Simulation summary

La$_{4}$C$_{4}$S$_{3}$O [Cm, #8] by r2SCAN meta-GGA -> mean interatomic distance between oxygen and its 4 nearest neighbouring atoms 2.535 Å, mean interatomic distance between sulfur and its 4 nearest neighbouring atoms 2.860 Å
Hg5S3Te2 [I-4m2], on the lattice of Cd5S3Te2 by MACE-MPA-0 (machine-learned potential) -> lowest zone-center optical phonon frequency (negative if imaginary) 15.84 cm-1
H [Pa$\bar{3}$, #205] by PET-OMAD-S+D3(BJ) (machine-learned potential) -> average volume per atom 11 Å3/atom
chalcopyrite CuGaTe$_{2}$, +3% uniaxial strain along [100] by DFT (PBEsol) -> calculated band-gap energy 0.3 eV; vs lab value: unstrained CuGaTe2 (chalcopyrite, I-42d): band gap = 1.2 eV (300 K)
Zn$_{2}$C [P6$_{3}$/mmc, #194] by DFT (PBEsol) -> electronic density of states near the Fermi level (within about 0.2 eV) 0.344 states/eV per atom, elastic stiffness c11 169.8 GPa, elastic stiffness c12 27.18 GPa, elastic stiffness c13 66.29 GPa, elastic stiffness c33 121.4 GPa, elastic stiffness c44 -12.37 GPa
MnHfF$_{6}$ [P$\bar{1}$, #2] by r2SCAN meta-GGA (remark: doubtful) -> directionally averaged hole effective mass (harmonic mean) 1.907 m₀
1T-VS$_{2}$, +2.25% shear strain between [11-20] and [0001] by PBEsol+SOC -> total magnetic moment per atom 0.2 μB per atom
HfS [P6$_{3}$/mmc, #194] by DFT (PBEsol) (remark: doubtful: two programs disagree under PBEsol) -> phonon-limited basal-plane resistivity at room temperature 24.43 uOhm cm, electron-phonon coupling strength λ 0.404
Ag$_{2}$CdVTe$_{4}$ [I$\bar{4}$2m, #121], -0.5% uniaxial strain along [001] by SevenNet-0 (machine-learned potential) -> strain energy per atom 0.031 meV per atom, σ$_{uniaxial}$ (tensile > 0) -0.062 GPa
CuAlSTe [Cc, #9] by r2SCAN meta-GGA (remark: without LO-TO splitting) -> highest-frequency Γ mode without LO–TO splitting 413 cm-1
NbTiSi [I4/mmm] by HSE06 hybrid DFT -> ΔE$_{f}$ -0.7 eV atom⁻¹
PbHgS2 [P3m1] by DFT-LDA -> conduction-band effective mass 0.16 m₀
SrO$_{3}$ [Aea2, #41] by r2SCAN+D4 -> average volume per atom 14 Å3/atom
Y2HfTi3Ir4 [C222] by DFT (PBEsol) -> electronic density of states near the Fermi level (within about 0.4 eV) 0.855 states/eV per atom, G$_{Hill}$ 36.02 GPa, E$_{Hill}$ 100.3 GPa, largest normal-mode wavenumber at the simulation cell's Brillouin-zone center 323.3 cm-1, enthalpy of mixing ΔH$_{mix}$ from the I4/mmm end members YTi$_{2}$Ir$_{2}$ and YHf$_{2}$Ir$_{2}$ 12.24 meV per atom, Poisson's ratio (Hill) 0.392
Zr$_{2}$CoNi [P2$_{1}$/m, #11], at 8 GPa by DFT (PBEsol) -> average volume per atom 15 Å3/atom
AlB2-type CrB2 [P6/mmm], +0.75% shear strain between [1-100] and [11-20] by DFT (PBEsol) -> electronic density of states near the Fermi level (within about 0.2 eV) 0.861 states/eV per atom, average electron speed at the Fermi level 2.700 10⁵ m/s, spin polarization near the Fermi level 56.23 %, largest local spin magnetic moment μ$_{spin}$ 0.544 Bohr magnetons, strain energy per atom 0.265 meV per atom, τ$_{shear}$ 1.543 GPa; vs lab value: unstrained CrB2 (hexagonal C32 (AlB2-type), P6/mmm): ordered moment = 0.5 μB (single crystal, for Cr, neutron scattering)
Ta2PdSb3 [P-4m2] by r2SCAN meta-GGA -> ρ$_{calc}$ 11.34 g cm⁻³, avg. NN distance r$_{NN}$ 2.829 Å, unit cell dimension a 3.830 Å, c lattice constant 8.326 Å, Ta-site bond length averaged over the 9 nearest neighbours 2.903 Å
YMoN3 [Cmcm] by HSE06 hybrid DFT -> average volume per atom 13 Å3/atom
ZrPtCu$_{2}$ [P4/mmm, #123] by SevenNet-l3i5 (machine-learned potential) -> lowest zone-center optical phonon frequency (negative if imaginary) 39.67 cm-1
Hf$_{3}$TaSe$_{6}$Te$_{2}$ [P2/m, #10] by vdW-DF-C09 -> electronic density of states near the Fermi level (within about 0.4 eV) 0.304 states/eV per atom
rocksalt CdO, +1.6% biaxial strain in the (001) plane by r2SCAN meta-GGA -> average volume per atom 13 Å3/atom; vs lab value: unstrained CdO (Fm-3m): volume = 12.95 Å³/atom (diffraction)
TiNbVW [F$\bar{4}$3m, #216], at 1.5 GPa by OFR2 -> electronic density of states near the Fermi level (within about 0.2 eV) 1.650 states/eV per atom, average electron speed at the Fermi level 3.797 10⁵ m/s
chalcopyrite AgAlS$_{2}$ [I$\bar{4}$2d, #122] by PBEsol on HSE06 bands + SOC -> spherically averaged electron mobility μ$_{n}$ (300 K) 327.8 cm2/V·s, basal-plane electron mobility at room temperature 325.6 cm2/V·s, mobility of electrons parallel to the c axis at room temperature 332.2 cm2/V·s
B19 TiPt [Pmma] by r2SCAN+rVV10 -> electronic density of states near the Fermi level (within about 0.2 eV) 0.852 states/eV per atom, average electron speed at the Fermi level 3.747 10⁵ m/s
ScAl$_{2}$F$_{9}$ [P$\bar{3}$m1, #164] by DD-r2SCANH -> calculated band-gap energy 13.9 eV
RbClF$_{2}$ [R$\bar{3}$m, #166] by r2SCANh -> calculated band-gap energy 4.9 eV
ZrNbMoCu [F$\bar{4}$3m, #216] by HSE06 hybrid DFT (remark: without LO-TO splitting) -> highest-frequency Γ mode without LO–TO splitting 212 cm-1
Ta$_{2}$PtCu$_{3}$ [R$\bar{3}$m, #166] by r2SCAN+SOC -> electronic density of states near the Fermi level (within about 0.2 eV) 0.875 states/eV per atom
RbPbSbCl$_{6}$ [P312, #149] by PBEsol+D3 (remark: doubtful: it relaxed to a cell whose proportions differ from the given one's by over 8%) -> θ$_{D}$ from elastic constants 100.4 K
B2 PdCu [Pm-3m] by MEAM (force field) -> average volume per atom 13 Å3/atom; vs lab value: volume = 13.34 Å³/atom (diffraction)
YGaH$_{6}$ [R$\bar{3}$m, #166] by DFT (PBEsol) -> ΔE$_{f}$ 0.0 eV atom⁻¹
CsScTe$_{2}$ [Ama2, #40] by SOGGA -> average volume per atom 47 Å3/atom